First-principles data

Ga2Si2Y (C2/m, #12); HSE03; D(E) averaged from about 0.2 eV below to about 0.2 eV above E_F: 0.392 states/eV per atom
Be2LiNaSb2 (P-3m1, #164); TASK; hole effective mass m_h* harmonically averaged over directions: 0.308 m0
AgCuGeS3SeSr (P1, #1), at 8 GPa; PBEsol; theoretical E_g: 0.61 eV
BeCd3S2Se2 (R3m, #160), +1% biaxial strain in the (10-10) plane, other dimensions held; PBEsol (remark: doubtful); static ε_r: 10.6
chalcopyrite P2SiZn (I-42d, #122); PBEsol on HSE06 bands + spin-orbit coupling (remark: doubtful); hole mobility μ_h at 300 K (averaged over directions): 367.7 cm²/Vs; basal-plane hole mobility at 300 K: 339.3 cm²/Vs; c-axis μ_p at 300 K: 424.7 cm²/Vs; average μ_h in the strain plane at 300 K: 339.3 cm²/Vs; hole drift mobility perpendicular to the plane of strain (T = 300 K): 424.7 cm²/Vs; vs lab value: hole mobility = 25 cm²/(V s) (295 K)
Al2In2P3Sb (Pmm2); rSCAN (remark: doubtful: it includes the strain energy of another functional's geometry); ΔE_f: -0.44 eV atom⁻¹
AsGa2In2P2Sb (P2, #3); r2SCAN; min. optical phonon freq. at Γ (imag. as negative): 58.03 cm^-1
BiF4In (C2/c, #15), on the lattice of LuInF4; HSE03+SOC; theoretical E_g: 1.98 eV
Cs5CuO2Te (P4/mmm, #123); WC; theoretical E_g: 0.62 eV
TaZn3 (P4/mmm); LDA; min. optical phonon freq. at Γ (imag. as negative): 121.5 cm^-1
Ru3Ta4W2 (P-3m1, #164); PBEsol; elastic stiffness c33: 397.2 GPa; elastic stiffness c44: 97.04 GPa; Voigt-Reuss-Hill Poisson ratio ν_VRH: 0.334; longitudinal acoustic velocity (polycrystalline average): 4.969 km s⁻¹; S-wave velocity of the polycrystalline material: 2.482 km s⁻¹; elastic-constant Debye temperature T_D: 330.7 K
IrPt5 (C2/m, #12); AM05 (remark: doubtful: it includes the strain energy of another functional's geometry); ΔE_f: 0.04 eV atom⁻¹
MgSc2Zr (P4/mmm, #123); PBEsol; cell volume per atom: 22.8 A^3/atom
LuFeNO (P4/mmm); r2SCAN; largest local spin magnetic moment μ_spin: 3.512 μB
CaF4Pb (P4/mmm, #123); LDA; ΔE_f: -3.33 eV atom⁻¹
NbPt2 (Immm, #71), -1.6% biaxial strain in the (001) plane; SOGGA11; cell volume per atom: 15.4 A^3/atom; vs lab value: unstrained NbPt2 (Immm): volume = 15.60 Å³/atom (diffraction)